First-principles data

[PET-OMat-S (machine-learned potential)] MnCoB₂ in Amm2, orthorhombic: lowest ω_opt(Γ) (< 0 if imaginary) = 226.2 cm⁻¹
[EAM (force field)] Co₁₀NiCu in P3m1, trigonal, biaxially strained by -1.6% in the (0001) plane: cell volume per atom = 10.9 Å³ per atom
[r2SCAN] Hf₃Ni₂Si₃ in Cmcm, orthorhombic, biaxially strained by -0.8% in the (010) plane: cell volume per atom = 14.9 Å³ per atom; vs lab value: unstrained Hf3Ni2Si3 (Cmcm): volume 15.35 Å³/atom (diffraction)
[PET-OMat-S (machine-learned potential)] Fe in Fm3̄m, cubic: cell volume per atom = 10.3 Å³ per atom; vs lab value: volume 11.58 Å³/atom (diffraction)
[PBE+D3(BJ)] As₈Te₉ in R3̄m, rhombohedral, biaxially strained by -1% in the (0001) plane: strain perpendicular to the (0001) plane = 1.134 %
[r2SCAN] RuGa₃ in P4₂/mnm, tetragonal: calculated density = 7.334 g/cm³, mean nearest-neighbour (NN) spacing = 2.446 angstrom, a-axis length = 6.463 angstrom, cell length c = 6.727 angstrom, mean first-shell distance ⟨R⟩ for the Ga site = 2.509 angstrom; vs lab value: a = 6.473, c = 6.706 Å (diffraction)
[PBE] In₂Ga₃AlN₆ in Cm, monoclinic, biaxially strained by +2.4% in the (100) plane: harmonic mean of the directional hole effective masses = 0.296 m₀, strain-induced change in total energy = 12.39 meV per atom, avg. in-plane stress (+ = tension) = 6.305 GPa
[PBE] IrPtSi₂ in P2₁/m, monoclinic, -3.6% biaxial strain in (001), no Poisson relaxation: mean nearest-neighbour (NN) spacing = 2.390 angstrom, shortest Si–neighbor distance in the first coordination shell = 2.379 angstrom, maximum first-shell bond length around silicon = 2.629 angstrom